First-principles data

AgLiZnTe2 (P3m1); mBJ+SOC; average electron effective mass: 0.14 m0
FeCr2S4 (C2/m), at 3 GPa; HSE03; atomic volume: 13.1 Å3/atom; vs expt.: FeCr2S4 (Fd-3m) at ambient pressure: volume 17.83 Å³/atom (diffraction)
CdVO3 (Cmcm); HSE06; softest optical mode frequency at q = 0 (negative if unstable): 70.21 cm^-1
MnCo4Ga3 (R-3m), under biaxial strain of -1.2% in the (0001) plane; HISS; total magnetic moment per atom: 1.41 μB/atom
RbMgSbI6 (P312); HSE06; calculated VBM–CBM gap: 3.20 eV
Cu2ZrBi2 (P-3m1); LDA; C33: 52.60 GPa; C44: 6.08 GPa; ν (Hill average): 0.357; longitudinal sound speed in the polycrystalline material: 2.747 km s⁻¹; polycrystalline transverse sound velocity: 1.295 km s⁻¹; θ_D from elastic constants: 154.0 K
Mg4Cu3AgAl4 (P2/m); SevenNet-0 (machine-learned potential); atomic volume: 16.6 Å3/atom
SrTiSi2O7 (Cmcm); r²SCAN+D3(BJ); formation enthalpy: -3.25 eV per atom
Ti4ZnInN2 (P-6m2), [1-100] axis strained uniaxially by -1%; r²SCAN (remark: without LO-TO splitting); top zone-centre optical mode: 604 cm^-1
Ta2Mo2CN3 (Pmm2); r²SCAN; room-temperature resistivity: 25.4 μΩ cm
Ba2P2O7 (C2/m), in the Sr2P2O7 lattice; HSE06; calculated VBM–CBM gap: 6.55 eV
ScHf4Ti (Amm2), under biaxial strain of -2.4% in the (100) plane; HSE06; density of states within about 0.2 eV of the Fermi energy: 0.473 states/eV per atom; strain energy per atom: 16.84 meV atom⁻¹; mean in-plane stress σ_∥ (positive = tensile): -5.401 GPa